First-principles data

crystal & space group & case & measured & theory & remark & result \\
\hline
AlGaN$_2$ & #156 & ε_[0001] = -2.25%, uniaxial & - & HSE06@PBE & - & theoretical band gap 4.08 eV \\
Ca$_2$OF$_2$ & #65 & at 4.5 GPa & - & DFT-r2SCAN & - & cell volume per atom 13.5 Å3/atom \\
body-centered cubic W & - & - & volume = 15.85 Å³/atom (diffraction) & DFT-PBE & - & cell volume per atom 16.2 Å3/atom \\
MoWO$_6$ & #123 & P4/mmm-type order, 33% pairs of dissimilar atoms & - & PW91 & doubtful: it includes the strain energy of another functional's geometry & energy relative to the ordered Fm-3m structure -5.075 meV/atom \\
CdBe3S3Se & P3m1 & - & - & DFT-PBEsol & - & static dielectric constant ε$_0$ 8.4 \\
NbV3O8 & P2/m & - & - & DFT-PBE & doubtful & maximum atom-resolved spin moment 1.489 μ_B \\
CuMgS$_2$ & #99 & - & - & r²SCAN+rVV10 & - & theoretical band gap 0.00 eV \\
tetradymite-type Sb$_2$SeTe$_2$ & #166 & - & volume = 30.32 Å³/atom (302 K, diffraction) & PBE+D3(BJ) & - & cell volume per atom 29.7 Å3/atom \\
HgNa$_2$ & #140 & - & - & DFT (LDA) & - & min. optical phonon freq. at Γ (imag. as negative) 48.64 cm^-1 \\
Ba5V2Cr3O14 & P3m1 & - & - & PBE+U & - & cell volume per atom 14.9 Å3/atom \\
ZrGeSiO$_6$ & #3 & - & - & r²SCAN+rVV10 & doubtful: it includes the strain energy of another functional's geometry & formation enthalpy -2.74 eV per atom \\
Al$_4$HfBa & #216 & (111)-plane biaxial strain: -1% & - & MACE-MPA-0 (machine-learned potential) & - & cell volume per atom 20.5 Å3/atom \\